First-principles data

1. WSSe in P-6m2: GW (G0W0 from PBE) (remark: doubtful) computed E_g 1.16 eV; vs experiment: WSSe (P3m1): optical gap = 1.84 eV (film, 1 layer, photoluminescence band centre)